compound  symmetry  case  functional  remark  result  experiment
intermetallic IrCuAl₂  Cmme, orthorhombic  neutral Al antisite on the Cu site (Al_Cu), 32 atoms per supercell  optB86b-vdW  -  mean density of states in a window of roughly ±0.4 eV centred on EF 0.239 states/eV per atom  -
Ti2Hf3C3N2  R3m  neutral H interstitial, 40-atom cell, from the pure elements  GGA-PBEsol  -  formation energy 1.17 eV  -
VS  Pnma  (110) surface, 4.1 Å film  r²SCAN  -  E_surf 1.17 J/m^2  -
Cs₄Na₂Li₂Te₃Se  Fmm2, orthorhombic  -  B3LYP  -  calculated bandgap 3.53 eV  -
CuGaSi₂O₆  R3, rhombohedral  -  r²SCAN  doubtful  reciprocal of the direction-averaged inverse hole effective mass 4.590 m0  -
calcium aluminum selenide CaAl₂Se₄  Cccm, orthorhombic  neutral Al antisite on the Se site (Al_Se) (site 2 of 2), 28-atom host supercell, chemical potentials taken from the elemental phases  HSE  doubtful: it includes the strain energy of another functional's geometry  formation energy 4.86 eV  -
strontium hafnium oxide  Cmcm, orthorhombic  Ca-on-Sr substitution (Ca_Sr) (4-fold site), 1-in-8 replacement  optB88-vdW  doubtful: it includes the strain energy of another functional's geometry  ΔE_sub 0.25 eV  -
potassium monoferrite  I-42d, tetragonal  -  HSE  -  calculated widest DOS gap near the Fermi level EF 4.622 eV; calculated ε(lowest unoccupied) − ε(highest occupied) 4.622 eV; highest spin moment of any atom 3.870 Bohr magnetons  KFeO2 (Pbca): ordered moment 3.91 μB (for Fe, neutron powder diffraction)